Simulation summary

With rev-vdW-DF2, we obtain for IrGa2 in Immm a volume of 14.5 A^3/atom. In experiments on IrGa2 (Cmcm), the volume is 15.32 Å³/atom (diffraction). With rev-vdW-DF2, we obtain for Ti6TeSe3 in Amm2, orthorhombic an electronic density of states near the Fermi level (within about 0.2 eV) of 0.531 states/eV per atom. Calculations on Ba2SiO4 in I4/mmm with TM yield a calculated lowest direct band-gap energy E_dir of 3.048 eV. With r2SCAN0, we obtain for AsSI in P3m1 (on the lattice of SbSI) a calculated bandgap of 2.63 eV. With PBEsol, we obtain for In2NiCo2 in R3m, rhombohedral an enthalpy of formation of 0.18 eV atom⁻¹. Calculations on In2B2AsBi3 in C2, monoclinic with HSE06 yield a volume of 25.6 A^3/atom. Calculations on rhombohedral FeLaO3 (-2% strain applied along the [0001] axis) with r2SCAN+rVV10 yield a net magnetic moment μ of 0.95 μB/atom. Measurements on unstrained FeLaO3 (orthorhombic perovskite, Pnma) find a saturation moment per atom of 0.0088 μB (single crystal, in a saturating field, weak ferromagnetic moment of canted antiferromagnet, bulk). Calculations on Pb4CGe3 in P-4m2, tetragonal ((001)-plane biaxial strain: -1.5%) with rev-vdW-DF2 yield a softest optical mode frequency at q = 0 (negative if unstable) of 20.02 cm⁻¹. With PET-OMat-S (machine-learned potential), we obtain for Ni2CoRu3 in Pmmm, orthorhombic (remark: without LO-TO splitting) an ω_max(Γ) of 231 cm⁻¹. Calculations on Mn2BaPAs in I4mm, tetragonal with PBEsol yield an elastic constant C13 of 64.29 GPa, an elastic constant C33 of 116.2 GPa, an elastic constant C44 of 55.21 GPa, a largest atomic spin magnetic moment of 1.569 μ_B, a VRH Poisson's ratio of 0.267 and a longitudinal wave velocity of the polycrystalline aggregate of 4.908 km/s. Calculations on Ca2MgNAs in P4/mmm with r2SCAN yield a volume of 19.2 A^3/atom. Calculations on SnLiCo2 in Fm-3m, cubic (using the Co2FeSn cell parameters) with PET-OMat-S (machine-learned potential) (remark: without LO-TO splitting) yield an ω_max(Γ) of 400 cm⁻¹. Calculations on Mg3ZnO4 in Pmmm (at 8 GPa) with DD-r2SCANH yield a calculated bandgap of 6.79 eV. With r2SCAN, we obtain for AlAuHf in P-6m2, hexagonal an enthalpy of formation of -0.60 eV atom⁻¹. With HISS, we obtain for α-Ti in P63/mmc an electronic density of states near the Fermi level (within about 0.2 eV) of 0.507 states/eV per atom and an average band velocity magnitude at EF of 4.549 10⁵ m/s. Calculations on Zn3Hg2Se4Te in R3m, rhombohedral ((0001)-plane biaxial strain: +0.5%) with SevenNet-l3i5+D3(BJ) (machine-learned potential) yield an energy difference ΔE with respect to the unstrained lattice of 0.357 meV atom⁻¹ and a mean biaxial stress (tension positive) of 0.427 GPa. Calculations on Ga3AlIn2As4P2 in Cm, monoclinic with r2SCAN yield a hole effective mass (harmonic mean over directions) of 0.156 m₀ and a ΔH_mix relative to InAl2As2P (P3m1) and InGa2As2P (P3m1) of -2.469 meV atom⁻¹. With PBEsol, we obtain for Ba3As2P4N8O6 in P-1, triclinic (remark: without LO-TO splitting) an ω_max(Γ) of 1152 cm⁻¹. Calculations on MgZn4S5 in R-3m with PBEsol yield an enthalpy of formation of -0.74 eV atom⁻¹. Calculations on AlCuSe2 in P4_2/m, tetragonal (+2.25% equibiaxial strain in (001), other strain components zero) with r2SCANh yield a calculated bandgap of 3.59 eV. Measurements on unstrained AlCuSe2 (I-42d) find a band gap of 2.6 eV. With PBEsol, we obtain for AlNb2C in R3m, rhombohedral a softest optical mode frequency at q = 0 (negative if unstable) of 177.2 cm⁻¹. Calculations on W3Ta2Zr in P2/m, monoclinic (using the TiTa2W3 cell parameters) with PBEsol yield a room-temperature resistivity of 14.5 μΩ-cm. With r2SCAN+rVV10, we obtain for CuRuNbMo in P2/m, monoclinic (using the TaNbRuCu cell parameters) an electronic density of states near the Fermi level (within about 0.2 eV) of 0.764 states/eV per atom and an average band velocity magnitude at EF of 4.277 10⁵ m/s. With r2SCAN+rVV10, we obtain for CuLaTe in P-6m2, hexagonal (remark: doubtful) an average band velocity magnitude at EF of 3.547 10⁵ m/s.